{"compound": "cubic Ag3AsO4 (silver orthoarsenate)", "space_group": "P-43n", "system": "pressurized to 4 GPa", "method": "DFT-r2SCAN", "volume [Å³/atom]": 14, "measured": "Ag3AsO4 (P-43n) at ambient pressure: volume 14.31 Å³/atom (diffraction)"}
{"compound": "tetragonal SnMnSr", "space_group": "P4/nmm", "system": "pressurized to 1.5 GPa", "method": "DFT-r2SCAN", "volume [Å³/atom]": 27, "measured": "SnMnSr (P4/nmm) at ambient pressure: volume 27.89 Å³/atom (diffraction)"}